Calculated properties

BaPbTi3O8 (Cm) was studied in DFT (PBEsol), where its orientationally averaged electronic relative permittivity ε_r,∞ equals 5.380 and its static refractive index n(0) averaged over directions equals 2.319.
Within DFT (PBEsol), CaMg3PAsI2 (Pm) (remark: doubtful) is found to have an orientationally averaged electronic relative permittivity ε_r,∞ of 7.509 and a static refractive index n(0) averaged over directions of 2.740.
MgAl2GeO6 (R3) was studied in EV93, where its orientationally averaged electronic relative permittivity ε_r,∞ equals 3.324, its static refractive index n(0) averaged over directions equals 1.823 and its optical anisotropy Δn (n_e − n_o) equals -0.021.
Sr4SbTe2Cl (I4/mmm, tetragonal) ((100)-plane biaxial strain: +1.2%) was studied in DFT (PBEsol) (remark: doubtful), where its orientationally averaged electronic relative permittivity ε_r,∞ equals 6.507 and its static refractive index n(0) averaged over directions equals 2.551.
Within r2SCAN+D3(BJ), β-NaFeO2-type magnesium silicon nitride is found to have an orientationally averaged electronic relative permittivity ε_r,∞ of 4.074 and a static refractive index n(0) averaged over directions of 2.018.
ordered KLiS0.5Se0.5 (P4mm, tetragonal) was studied in DFT (r2SCAN), where its orientationally averaged electronic relative permittivity ε_r,∞ equals 3.561, its static refractive index n(0) averaged over directions equals 1.887 and its optical anisotropy Δn (n_e − n_o) equals -0.034.
CsScTe2 (C2/c, monoclinic) was studied in DFT (PBEsol) (remark: doubtful), where its orientationally averaged electronic relative permittivity ε_r,∞ equals 5.023 and its static refractive index n(0) averaged over directions equals 2.241.
La4Se3O4 (Amm2, orthorhombic) ((010)-plane biaxial strain: -1.6%) was studied in DFT (r2SCAN) (remark: doubtful: the k-mesh, or the interpolation on it, may be too coarse), where its orientationally averaged electronic relative permittivity ε_r,∞ equals 8.327.
Within DFT (LDA), Cs2TeCl4I2 (I4/mmm, tetragonal) (at a pressure of 4.5 GPa) is found to have an orientationally averaged electronic relative permittivity ε_r,∞ of 5.638 and a static refractive index n(0) averaged over directions of 2.374.
Experimentally, LaAlO3 (R-3c) has an electronic permittivity of 4.51 (perovskite, single crystal, FTIR reflectivity with factorized TO-LO fit) and a refractive index of 2 (single crystal, at 611 nm). rhombohedral perovskite lanthanum aluminum oxide was studied in DFT (PBEsol), where its orientationally averaged electronic relative permittivity ε_r,∞ equals 4.781, its static refractive index n(0) averaged over directions equals 2.187 and its optical anisotropy Δn (n_e − n_o) equals -0.018.
Within r2SCAN+D4, NaCuC2 (P4/mmm, tetragonal) ((110)-plane biaxial strain: +2%, cell clamped out of plane) (remark: doubtful) is found to have an orientationally averaged electronic relative permittivity ε_r,∞ of 4.375 and a static refractive index n(0) averaged over directions of 2.092.
Na3MoO3F3 (R3, rhombohedral) ((0001)-plane biaxial strain: -1.5%) was studied in r2SCAN+D3(BJ)-ATM, where its orientationally averaged electronic relative permittivity ε_r,∞ equals 2.466, its static refractive index n(0) averaged over directions equals 1.570 and its optical anisotropy Δn (n_e − n_o) equals -0.092.
Within DFT (r2SCAN), Ag2AlBTeSe3 (P1, triclinic) is found to have an orientationally averaged electronic relative permittivity ε_r,∞ of 7.540 and a static refractive index n(0) averaged over directions of 2.746.
Within DFT (PBEsol), ilmenite-type sodium niobium oxide is found to have an orientationally averaged electronic relative permittivity ε_r,∞ of 4.005, a static refractive index n(0) averaged over directions of 2.001 and an optical anisotropy Δn (n_e − n_o) of -0.419.
Within DFT (PBEsol), Al3PO7 (R3m) is found to have an orientationally averaged electronic relative permittivity ε_r,∞ of 2.962, a static refractive index n(0) averaged over directions of 1.721 and an optical anisotropy Δn (n_e − n_o) of -0.012.
ordered LiSn0.5Ge0.5Se1.5S0.5 (Cm, monoclinic) was studied in DFT (PBEsol), where its orientationally averaged electronic relative permittivity ε_r,∞ equals 9.388 and its static refractive index n(0) averaged over directions equals 3.064.
In the lab, unstrained SnS2 (P-3m1) shows an electronic permittivity of 7.6 (in the basal plane, infrared reflectivity) and a refractive index of 2.16 (along c). SnS2 (tin(IV) sulfide) (Fd-3m, cubic) (under +5.4% shear between [001] and [110]) was studied in DFT (PBEsol) (remark: doubtful), where its orientationally averaged electronic relative permittivity ε_r,∞ equals 7.382 and its static refractive index n(0) averaged over directions equals 2.717.
In experiments on Zn2SiO4 (willemite, R-3) at ambient pressure, the refractive index is 1.69 (at 589 nm, single value) and the size of the birefringence is 0.03 (at 589 nm). zinc orthosilicate phase II (at a pressure of 9 GPa) was studied in PBEsol+D3(BJ), where its orientationally averaged electronic relative permittivity ε_r,∞ equals 3.434, its static refractive index n(0) averaged over directions equals 1.853 and its optical anisotropy Δn (n_e − n_o) equals -0.021.
Within r2SCAN+D3(BJ)-ATM, ScNbO4 (scandium orthoniobate) (C2/c, monoclinic) is found to have an orientationally averaged electronic relative permittivity ε_r,∞ of 5.158 and a static refractive index n(0) averaged over directions of 2.271.
Within DFT (r2SCAN), ordered Hg0.25Mg0.75Se (Amm2, orthorhombic) is found to have an orientationally averaged electronic relative permittivity ε_r,∞ of 5.401 and a static refractive index n(0) averaged over directions of 2.324.
K2Na2SnO4 (C2/m, monoclinic) was studied in DFT (PBEsol) (remark: doubtful), where its orientationally averaged electronic relative permittivity ε_r,∞ equals 3.495 and its static refractive index n(0) averaged over directions equals 1.869.
ZnGa2STe2Se (P1, triclinic) was studied in DFT (PBEsol) (remark: doubtful), where its orientationally averaged electronic relative permittivity ε_r,∞ equals 9.197 and its static refractive index n(0) averaged over directions equals 3.033.
Within r2SCAN+D3(BJ)-ATM, Ag3InGa2S6 (C2/m, monoclinic) is found to have an orientationally averaged electronic relative permittivity ε_r,∞ of 7.004 and a static refractive index n(0) averaged over directions of 2.646.
Within DFT (r2SCAN), Al4NP2As (Cm, monoclinic) (remark: doubtful) is found to have an orientationally averaged electronic relative permittivity ε_r,∞ of 7.736 and a static refractive index n(0) averaged over directions of 2.781.
Within DFT (PBEsol), ordered GaP0.6As0.4 (Imm2, orthorhombic) (remark: doubtful) is found to have an orientationally averaged electronic relative permittivity ε_r,∞ of 11.75, an average lattice thermal conductivity at 300 K of 30.99 W m-1 K-1, a κ_l,avg (300 K, no isotope scattering) of 31.75 W m-1 K-1 and a static refractive index n(0) averaged over directions of 3.428.
Sc4La3BiO12 (P1, triclinic) ((001)-plane biaxial strain: +2%, cell clamped out of plane) was studied in r2SCAN+D3(BJ)-ATM, where its orientationally averaged electronic relative permittivity ε_r,∞ equals 4.784 and its static refractive index n(0) averaged over directions equals 2.187.
NaTl3Br4 (Cmmm, orthorhombic) was studied in DFT (PBEsol), where its orientationally averaged electronic relative permittivity ε_r,∞ equals 4.786 and its static refractive index n(0) averaged over directions equals 2.188.
MgSnBr6 (R-3, rhombohedral) ((0001)-plane biaxial strain: -1.5%) was studied in EV93, where its orientationally averaged electronic relative permittivity ε_r,∞ equals 4.457 and its static refractive index n(0) averaged over directions equals 2.111.
Within r2SCAN+D3(BJ), Zr3PtS4Se2Te2 (P1, triclinic) (remark: doubtful) is found to have an orientationally averaged electronic relative permittivity ε_r,∞ of 12.70 and a static refractive index n(0) averaged over directions of 3.563.
In2AlGaP3As (Cm) was studied in DFT (PBEsol) (remark: doubtful), where its orientationally averaged electronic relative permittivity ε_r,∞ equals 10.92 and its static refractive index n(0) averaged over directions equals 3.305.
Within DFT (r2SCAN), ordered Al0.75Ga0.25O (P1, triclinic) is found to have an orientationally averaged electronic relative permittivity ε_r,∞ of 3.887 and a static refractive index n(0) averaged over directions of 1.972.
Within DFT (PBEsol), Cs2PbCl3I (I4mm, tetragonal) is found to have an orientationally averaged electronic relative permittivity ε_r,∞ of 3.493 and a static refractive index n(0) averaged over directions of 1.869.